Calculated properties

compound	space group	system	theory	result	expt.
WCrSi4C6	P3m1	+2.4% biaxial strain in the (0001) plane	r²SCAN	DOS near EF (about ±0.4 eV) 0.185 states/eV per atom; degree of spin polarisation around EF 18.97 %; maximum local spin moment 2.294 μ_B; strain energy Es 19.65 meV/atom; mean in-plane stress (negative in compression) 11.56 GPa	-
UCu2Si2	I4/mmm	-	PBEsol	DOS near EF (about ±0.4 eV) 1.297 states/eV per atom; polycrystalline shear modulus in the Voigt-Reuss-Hill approximation 72.08 GPa; modulus of elasticity (Hill average) 185.4 GPa; maximum local spin moment 1.929 μ_B; Voigt-Reuss-Hill Poisson ratio ν_VRH 0.286; aggregate compressional wave velocity VP 5.103 km s⁻¹	ordered moment = 2 μB (for U, neutron powder diffraction)
C6H23N3NiO7Se	#2	same cell size and shape as C6H23N3NiO7S	r2SCAN+rVV10	maximum local spin moment 1.638 μ_B	-
CdHgZn2Te4	#6	(001) plane strained biaxially by +2.4%	GLLB-SC	electron band mass 0.05 m0	-
UBi2O6	#164	biaxially strained by +1.5% in the (0001) plane, cell otherwise fixed	TASK	calculated smallest direct gap 2.299 eV	-
Si3C2Sn	#156	-	HSE06	DOS near EF (about ±0.4 eV) 0.074 states/eV per atom; polycrystalline shear modulus in the Voigt-Reuss-Hill approximation 89.33 GPa; modulus of elasticity (Hill average) 219.3 GPa; elastic modulus C11 246.3 GPa; elastic modulus C12 77.88 GPa; elastic modulus C13 55.44 GPa	-
Nb4TiSe8Te2	#156	-	v2-sregTM	DOS near EF (about ±0.4 eV) 0.543 states/eV per atom	-
In2B2As3Sb	#42	at 1 gigapascals	r²SCAN	distance from boron to the furthest atom in its first coordination sphere 2.362 Å; (V − V0)/V0 -1.291 %	-